First-principles data

NbCrGe (space group P-62m), no spin; r²SCAN; theoretical density 8.26 g/cm3; E_coh 4.82 eV atom⁻¹; total DOS at the Fermi energy 0.541 per eV per atom
orthorhombic MnCoSi (space group Pnma), (112) surface; r²SCAN; electron work function 4.61 eV
La3Te4 (space group I-43d); r²SCAN, at 300 K with vibrations; V(300 K) from r2SCAN with phonon contributions 33.28 Å³ per atom; vs experiment: volume = 31.88 Å³/atom (diffraction)
Ga2HgSe3 (space group P21/m); r²SCAN; net spin moment 0.00 μB/atom
Sm3Rh2Ge3 (space group Cmcm); r²SCAN (remark: 4f levels left out); calculated energy band gap 0.00 eV
FeIr4 (space group I4/m); r²SCAN; theoretical density 19.76 g/cm3; E_hull (compound itself excluded from the hull) 19 meV/atom; E_coh 6.71 eV atom⁻¹; total DOS at the Fermi energy 0.74 per eV per atom
Ni2Sc3Zn3(021) surface (space group Cmcm), no spin; r²SCAN; surface energy σ 1.46 J m-2
elpasolite F6GaNaRb2, element: F; r²SCAN-L; derivative of the average ¹⁹F chemical shielding with respect to volumetric strain 0.83 ppm per %; maximum ¹⁹F shielding span 43 ppm
Al2MgN4Sn (space group I-42m); r²SCAN; heat of formation -1.01 eV atom⁻¹
Fe3Ir5 (space group Cmmm); r²SCAN; largest site-resolved magnetic moment 3.24 Bohr magnetons; saturation magnetization 0.00 T; abs(P(EF)) 0.00 %; energy of the lowest non-ferromagnetic order relative to the ferromagnetic state -130 meV per magnetic atom
Sc2Si4Ti3 (space group P21/c); r²SCAN; compression modulus 129 GPa
AgSn2Te3 (space group P-3m1); r²SCAN; net spin moment 0.00 μB/atom